DFT results

Crystal	Space group	Case	expt.	Functional	Volume [Å3/atom]
niobium dioxide	C2/m, monoclinic	biaxially strained by +2.4% in the (100) plane	unstrained NbO2 (I41/a): volume 11.72 Å³/atom (diffraction)	DFT (PBEsol)	13.4
PbZnSe2	R3m, rhombohedral	at a pressure of 4.5 GPa	-	PET-MAD-S 1.6 (machine-learned potential)	27.0
La2Sc2SnSi	I4mm, tetragonal	biaxially strained by -0.5% in the (001) plane	-	DFT (PBEsol)	26.1
VMnZnAl9	P-6m2	-	-	DFT (PBE)	15.8
InGaPSb	R3m, rhombohedral	-	-	MACE-MPA-0 (machine-learned potential)	28.7
wurtzite aluminum antimonide	-	biaxially strained by +1.2% in the (11-20) plane	unstrained AlSb (F-43m): volume 28.86 Å³/atom (diffraction)	MACE-MPA-0 (machine-learned potential)	30.4
W3ReSe6Te2	Pmm2, orthorhombic	-	-	PBE+D3(BJ)	21.0
CuAu-ordered Ga2AsP	P-4m2	-	-	r²SCAN+D3(BJ)	21.4